Computed values

LiPF$_6$ (lithium hexafluorophosphate) (space group R$\bar{3}$), ε$_{biax}$ = +1% in the (0001) plane | PET-OMAD-S (machine-learned potential) | V/N: 12 Å³ per atom
LaCuOSe (lanthanum copper oxyselenide) (space group P4/nmm) | MACE-MPA-0+D3(BJ) (machine-learned potential) | V/N: 18 Å³ per atom [experiment: volume 18.19 Å³/atom (diffraction)]
MoWO$_6$ (space group Pmc2$_1$), -0.5% [010] uniaxial strain | rVV10 | V/N: 13 Å³ per atom
NbTaK$_2$O$_6$ (space group Pmm2) | DFT (PBE) | V/N: 13 Å³ per atom
LiScS2 (space group R-3m) | DFT (PBE) | V/N: 18 Å³ per atom
CaRuO$_3$ (calcium ruthenium trioxide) (space group Pnma) | CHGNet 0.3.0 (machine-learned potential) | V/N: 12 Å³ per atom [experiment: volume 11.29 Å³/atom (diffraction)]
Si3GeSn2 (space group Cm), -1.5% uniaxial strain along [001] | DFT (PBEsol) | V/N: 25 Å³ per atom
Zn$_2$SSe (space group R$\bar{3}$m) | DFT-LDA | V/N: 17 Å³ per atom
GaInO3 (space group C2/m) | PET-OMAD-S (machine-learned potential) | V/N: 12 Å³ per atom [experiment: GaInO3 (P63/mmc): volume 11.42 Å³/atom (diffraction)]
ruthenarsenite (ruthenium arsenide), -1% [001] uniaxial strain | DFT (PBEsol) | V/N: 15 Å³ per atom
PtZrS$_4$ (space group C2/m), ε$_{biax}$ = -0.75% in the (100) plane | PBE+D3(BJ) | V/N: 20 Å³ per atom
RbNaCO3 (space group P3m1), -1.5% uniaxial strain along [0001] | DFT (PBEsol) | V/N: 16 Å³ per atom
EuTiO$_3$ (ETO) (space group Pm$\bar{3}$m), at p = 9 GPa | PET-OMat-S (machine-learned potential) | V/N: 12 Å³ per atom [experiment: EuTiO3 (Pm-3m) at ambient pressure: volume 11.91 Å³/atom (diffraction)]
MnCoRbF$_6$ (space group C2/m) | PBE+U | V/N: 16 Å³ per atom
Sm10FeCd3 (space group P63/mmc) | DFT (PBE) | V/N: 30 Å³ per atom
ScGe$_2$SbS$_5$ (space group P3m1) | rev-vdW-DF2 | V/N: 21 Å³ per atom
Pb5C3Ge2 (space group R3m), at 1 GPa | PET-OMat-S (machine-learned potential) | V/N: 24 Å³ per atom
Zr$_2$BiNaO$_6$ (space group R3), ε$_{biax}$ = -1% in the (10$\bar{1}$0) plane | MACE-MPA-0+D3(BJ) (machine-learned potential) | V/N: 14 Å³ per atom
Co$_2$IrTiSi$_4$ (space group Pm) | PW91 | V/N: 13 Å³ per atom
10H-SiC (space group P3m1), +3.6% uniaxial strain along [1-100] | GFN1-xTB (tight binding) | V/N: 12 Å³ per atom [experiment: unstrained SiC (P3m1): volume 10.34 Å³/atom (diffraction)]
Sb$_2$Se$_2$Te (space group R3m) | DFT-LDA | V/N: 27 Å³ per atom [experiment: volume 28.79 Å³/atom (diffraction)]
NiCoLa$_2$ (space group R3m), at p = 2 GPa | CHGNet 0.3.0 (machine-learned potential) (remark: doubtful: it relaxed to a cell whose proportions differ from the given one's by over 8%) | V/N: 24 Å³ per atom
CdSb (cadmium antimonide) (space group Pbca) | PET-OMat-S (machine-learned potential) | V/N: 30 Å³ per atom [experiment: volume 28.46 Å³/atom (diffraction)]
Ga$_3$PAs$_2$ (space group Imm2) | DFT (PBEsol) | V/N: 22 Å³ per atom